First-principles data

When orthorhombic GaLuO3 [Cmcm] is calculated with SevenNet-0 (machine-learned potential), the shear modulus (Hill average) is 87.12 GPa, the Young's modulus (Hill average) is 225.7 GPa, the Poisson's ratio (Hill average) is 0.295, the longitudinal speed of sound in a polycrystal is 5.730 km/s, the transverse speed of sound in a polycrystal is 3.090 km/s and the elastic Debye temperature is 466.7 K.
We ran optPBE-vdW on LiCa2AgCl6 [R3] (+1% biaxial strain in the (0001) plane) and found that its calculated band gap is 3.71 eV.
When TaNb3Pt4Si4 [Pm] is calculated with MS0, the density of states within about 0.4 eV of the Fermi level is 0.518 states/eV per atom.
We ran DFT (LDA) on trigonal VSn3Se8 [P-3m1] (under biaxial strain of -0.75% in the (0001) plane) and found that its net moment is 0.10 μB per atom.
We ran hybrid DFT (HSE06) on Sr2V2O7 [Cmcm] (on the lattice of Sr2Ta2O7) and found that its calculated smallest direct gap is 2.423 eV. Measurements on unstrained Sr2V2O7 (P-1) find a band gap of 2.97 eV (powder, UV-visible absorption edge).
When trigonal KNiAu3C6N6 [P312] is calculated with hybrid DFT (HSE06), the largest spin moment on one atom is 1.721 μB.
We ran BLYP on IrPtRh4Ni2Al8 [Imm2] (-4.5% uniaxial strain along [001], other dimensions held) and found that its density of states within about 0.4 eV of the Fermi level is 0.457 states/eV per atom.
When hcp elemental iron [P63/mmc] is calculated with PET-OMat-S (machine-learned potential), the volume is 10.2 Å³ per atom. In the lab, Fe (Im-3m) shows a volume of 11.78 Å³/atom (298 K, diffraction).